DFT results

At the DFT (PBE) level, hexagonal La2O3 (space group P-3m1) shows a computed Eg^dir of 3.955 eV. As measured, La2O3 (C-form, Ia-3) has an optical gap of 5.6 eV (film, onset of strong absorption, UV absorption edge).
According to HSE06@PBE, Cs₂O (space group R-3m) has a computed Eg^dir of 2.333 eV. In the lab, Cs2O (R-3m) shows a smallest direct gap of 2.2 eV (powder, 4.2 K, optical absorption).
At the SCAN level, beta-GaLiO₂ shows a computed Eg^dir of 3.792 eV. Measurements on it find a band gap of 5.6 eV (orthorhombic).
According to DFT (r2SCAN), a two-dimensional crystal of ScSbSe₂Te (space group R3m) (1 monolayer) has a computed Eg^dir of 0.821 eV.
At the hybrid DFT (HSE06) level, a two-dimensional crystal of MoSeTe (space group P6₃mc) (number of layers: 3) (remark: doubtful: the run may have ended in a false, metastable or unconverged electronic or spin state) shows a computed Eg^dir of 0.527 eV.
According to DFT (PBEsol), Li₃PS₄ (space group I-42m) has a computed Eg^dir of 2.789 eV.
At the PBE+D3 level, beta-Si₃N₄ shows a computed Eg^dir of 4.372 eV. In the lab, Si3N4 (Fd-3m) shows a band gap of 5.05 eV.
At the HSE06@PBE level, the (11-20) surface of LiGaS2 (space group R3m) (3.6 Å film) shows a computed Eg^dir of 4.308 eV. In experiments on LiGaS2 (Pna21), the optical gap is 4.02 eV (at 80 K, from a Tauc plot of absorption, on a single crystal).
At the HSE06@PBE level, ordered Mg₀.₅Zn₀.₅O (11-20) (space group R-3m) (9.0-Å-thick slab) shows a computed Eg^dir of 2.881 eV. Experiment gives Mg0.5Zn0.5O (alloy, P63mc) a band gap of 4.5 eV (film).
According to DFT (PBEsol), scheelite-type ThGeO₄ (001) (14.3-Å-thick slab) has a computed Eg^dir of 3.756 eV.
At the PBE0@PBE level, Pb₃SnO₄ (space group I4mm) shows a computed Eg^dir of 3.300 eV.
According to DFT (LDA), alpha-B (space group R-3m) has a computed Eg^dir of 1.908 eV. As measured, B (amorphous) has a smallest direct gap of 2.08 eV (298 K, onset of direct absorption, tentative assignment, 0.37 um film, optical absorption).
At the PBE+D3(BJ) level, the (001) surface of α-cristobalite SiO2 (space group P43212) (8.8 Å film) shows a computed Eg^dir of 3.622 eV. In the lab, bulk SiO2 (P42/mnm) shows an optical gap of 8.75 eV (single crystal, 290 K, optical absorption threshold).
At the HSE06@PBE level, ordered Cd₀.₅Hg₀.₅S (space group Pca2₁) shows a computed Eg^dir of 1.207 eV.
At the PBE0@PBE level, a two-dimensional crystal of InS (space group P6₃/mmc) (1 monolayer) shows a computed Eg^dir of 3.446 eV. When bulk InS (β, orthorhombic) is measured, the smallest direct gap is 2.58 eV.
At the HSE06@PBE level, a two-dimensional crystal of Mo₂ZrO₈ (space group P-3m1) (number of layers: 2) shows a computed Eg^dir of 5.116 eV.